Computed values

PtTiN2 (R-3m) / PBE / density of states within about 0.2 eV of the Fermi level: 0.628 states/eV per atom / mean Fermi velocity: 3.809 10⁵ m/s
MnFe3 (P-6m2) / PBEsol / volume: 9.9 Å³/atom
MnPtNi6 (P4/mmm) / PBEsol / energy of formation: -0.06 eV/atom
Sc3InN4 (P21/m) / r2SCAN / energy of formation: -1.63 eV/atom
cubic CsPbBr3, biaxially strained by +1.5% in the (001) plane, cell otherwise fixed / HSE06@PBE / calculated band gap: 1.99 eV
CaNS3 (R-3) / PBE+D3(BJ) / volume: 18.9 Å³/atom
W2BSi (P-6m2) / PBEsol / density: 13.13 g/cm³ / mean distance to the nearest neighbour: 2.330 Å / lattice constant a: 2.959 Å / lattice constant c: 6.780 Å / mean distance from the B site to its 6 nearest neighbours: 2.249 Å
NaLuVO4 (Pbcm) / PBE+U / largest spin moment on one atom: 1.000 μB
BaIn2P2 (P63/mmc) / RPBE / shear modulus (Hill average): 28.47 GPa / Young's modulus (Hill average): 69.85 GPa / elastic constant C11: 81.87 GPa / elastic constant C12: 22.11 GPa / elastic constant C13: 22.08 GPa / elastic constant C33: 87.08 GPa
Ge5Se4Te (C2/m), external pressure of 1 GPa / r2SCAN / volume: 22.7 Å³/atom
TiTaAl2 (P4/mmm) / PBE / volume: 16.4 Å³/atom
Sc3InGaN5 (Cm) / PBEsol / calculated band gap: 0.99 eV
BaSrZr2O6 (P4/mmm) / PET-OMat-S+D3(BJ) (machine-learned potential) / shear modulus (Hill average): 92.29 GPa / Young's modulus (Hill average): 231.2 GPa / elastic constant C11: 311.8 GPa / elastic constant C12: 79.19 GPa / elastic constant C13: 77.24 GPa / elastic constant C33: 312.2 GPa
RuZrMo4N6 (P3m1), +2% uniaxial strain along [1-100], other dimensions held / PBE / density of states within about 0.4 eV of the Fermi level: 0.559 states/eV per atom / energy relative to the unstrained cell: 5.240 meV/atom / uniaxial stress, positive in tension: 8.307 GPa
Pb2HfNbO6 (I4/m) / SevenNet-l3i5 (machine-learned potential) / volume: 14.0 Å³/atom
GaAl2As2Sb (P3m1) / LDA / energy of formation: -0.31 eV/atom
ScNbInC (P63mc) / WC / density of states within about 0.2 eV of the Fermi level: 0.349 states/eV per atom
Hf2SSe3, two-dimensional structure, under an in-plane biaxial strain of +6% / HSE06@PBE / ionization energy: 6.65 eV
GaAlN2 (P3m1), -1.6% biaxial strain in the (10-10) plane / PET-MAD-S 1.6 (machine-learned potential) / volume: 10.7 Å³/atom
CdB4Ge (Pmmm) / LDA (remark: doubtful: it includes the strain energy of another functional's geometry) / energy of formation: 0.59 eV/atom
PdPt3 (P4/mmm) / PET-OMat-S (machine-learned potential) / volume: 15.5 Å³/atom
YPt2Ga2 (I4/mmm), -4.5% equibiaxial strain in (110) / PET-OMAD-S (machine-learned potential) / volume: 17.8 Å³/atom
Cd3ZnO4 (C2/m) / HSE06 / calculated smallest direct gap: 1.017 eV; vs experiment: Cd3ZnO4 (alloy, Fm-3m): optical gap 2.8 eV
AgCoO2 (R-3m) / MACE-MPA-0 (machine-learned potential) (remark: doubtful: the cell is unstable against strain in DFT) / elastic constant C11: 234.5 GPa / elastic constant C12: 81.49 GPa / elastic constant C13: 98.92 GPa / elastic constant C33: 223.6 GPa / elastic constant C44: -3.69 GPa